compound, symmetry, system, method, remark, calculated electronic band gap [eV], measured
Ba5P4, Pnma, -, B3LYP, -, 2.22, -
ordered ZnS0.5Se0.5, #156, (0001)-plane biaxial strain: -1.5%, HSE06@PBE, -, 2.56, -
Ga5Al3N8, Cm, -, PBE+D4, -, 2.75, -
Sn3C5, #215, -, r2SCAN, -, 0.00, -
MgSiNSb, #156, +2% strain applied along the [0001] axis, RPBE, doubtful: so small a gap may close between the k-points, 0.09, -
TaNbMo2C2, #156, "P3m1-ordered, unlike-pair fraction 40%", AM05, -, 0.00, -
Na4MoWO8, F-43m, -1.2% uniaxial strain along [110], HSE06@PBE, -, 6.37, -
Ga8Te2Se5S, #6, -, HSE06, -, 1.37, -
SnGe2Si3N8, Pm, -1.2% biaxial strain in the (001) plane, HSE06@PBE, -, 3.99, -
TaSi2, I4/mmm, on the lattice of WSi2, PBEsol, -, 0.00, "unstrained TaSi2 (P6222): band gap 0 eV (a metal, no gap)"
ordered Sn0.5Ge0.5O2, -, "2D form, uniaxial strain of +0.8% parallel to the shortest primitive vector", PBEsol, -, 2.92, -
CsCl-type CsAu, -, -, HSE06@PBE, -, 1.24, optical gap 2.6 eV (optical absorption)